Calculated properties

When CoSnO3 (R-3) (-3% uniaxial strain along [0001], other dimensions held) is calculated with HSE06, the largest atomic spin magnetic moment is 2.727 μB, the strain-induced change in total energy is 8.141 meV/atom and the σ_uniaxial (tensile > 0) is -7.314 GPa.
When Al1 Cr1 F6 (P4/mmm) (spins up-up-down) is calculated with PBEsol, the largest atomic spin magnetic moment is 2.282 μB and the magnetic energy difference ΔE vs. the FM-start calculation is -39.71 meV per Cr atom.
When Br5 I1 Mg2 Mn1 (Cm) (spins alternating (010) planes) is calculated with HSE06, the largest atomic spin magnetic moment is 4.554 μB.
When KU2Te6 (Immm) is calculated with HSE06, the largest atomic spin magnetic moment is 2.024 μB.
We ran PBEsol on BaInVF6 (P312) and found that its largest atomic spin magnetic moment is 1.839 μB.
When Mo2 Se2 Te4 V1 (P3m1) is calculated with rev-vdW-DF2, the largest atomic spin magnetic moment is 0.857 μB.
We ran HSE03 on Co2 Cr1 Ga1 O6 (R3) (-0.8% biaxial strain in the (0001) plane) and found that its largest atomic spin magnetic moment is 2.813 μB and its median optical transition energy is 4.260 eV.
When Ag2 Mg1 Mn2 O6 (R-3) is calculated with HSE06, the largest atomic spin magnetic moment is 3.022 μB.
When LaMn2SiN (Cmcm) (-0.75% uniaxial strain along [100]) is calculated with PBEsol, the largest atomic spin magnetic moment is 1.915 μB.
We ran HSE06 on As2 Mn1 Mo1 (Pmn21) (spins parallel) and found that its largest atomic spin magnetic moment is 3.592 μB.
When La2 Ni1 O4 (I4/mmm) (+4.5% uniaxial strain along [001]) is calculated with LDA+U (remark: not the ground state), the largest atomic spin magnetic moment is 1.777 μB. In the lab, unstrained La2 Ni1 O4 (P42/ncm) shows an ordered moment of 1.7 μB (for Ni, roughly).
When C7H7Cl2CuN7 (P-1) (at 3 GPa) is calculated with mTASK, the largest atomic spin magnetic moment is 0.606 μB.
When TiBi2FeO6 (R-3) is calculated with LAK, the largest atomic spin magnetic moment is 3.691 μB.
We ran HSE06 on Co1 La2 O6 Pt1 (P21/c) (spins ferromagnetic) and found that its largest atomic spin magnetic moment is 2.648 μB. When Co1 La2 O6 Pt1 (monoclinic double perovskite, P21/c) is measured, the ordered moment is 2.8 μB (for Co, 12 K, neutron powder diffraction).
We ran HISS on Co1 Mn2 O4 S2 (Cm) (+1.6% uniaxial strain along [010], other dimensions held) and found that its largest atomic spin magnetic moment is 3.006 μB.
When Mn1 Ni1 O7 V2 (C2) is calculated with PBE0 (remark: not the ground state), the largest atomic spin magnetic moment is 4.508 μB.